Calculated properties

antifluorite Li$_2$Se / LDA / ΔH$_f$ -1.3 eV/atom; vs expt.: formation enthalpy -420 kJ/mol (298 K, thermochemical tables)
zircon-type YAsO4 in I41/amd, neutral As interstitial, 36-atom cell / PBEsol / calculated largest energy gap near the Fermi level 0.963 eV / calculated ε(lowest unoccupied) − ε(highest occupied) 0.399 eV
rutile HfO$_2$(001) slab, d$_{slab}$ = 8.0 Å / RPBE / conduction band minimum below the vacuum level 1.9 eV; vs expt.: HfO2 (phase not stated): electron affinity 2.5 eV
alpha-cristobalite SiO2 in P43212, (001) surface, 8.8 Å film / r²SCAN+D4 / VBM depth below vacuum 8.4 eV; vs expt.: SiO2 (amorphous): ionisation energy 9.4 eV
CuS2 in Pnnm / r²SCAN / average DOS within approximately ±0.4 eV of the Fermi level 0.425 states/eV per atom
A-type Y2O3 in P-3m1, (0001) surface, 11.6 Å film / PBEsol / conduction band minimum below the vacuum level 2.2 eV; vs expt.: Y2O3 (Ia-3): electron affinity 1.84 eV
Zr$_4$CN$_3$ in R$\bar{3}$m, Zr-site Hf (HfZr) (next to 3 C and 3 N), 1 of 16 replaced / PBE / substitution energy E$_{sub}$ -0.1 eV
LaY(11$\bar{2}$0) slab in R3m, d$_{slab}$ = 5.5 Å / PBE / WF 2.8 eV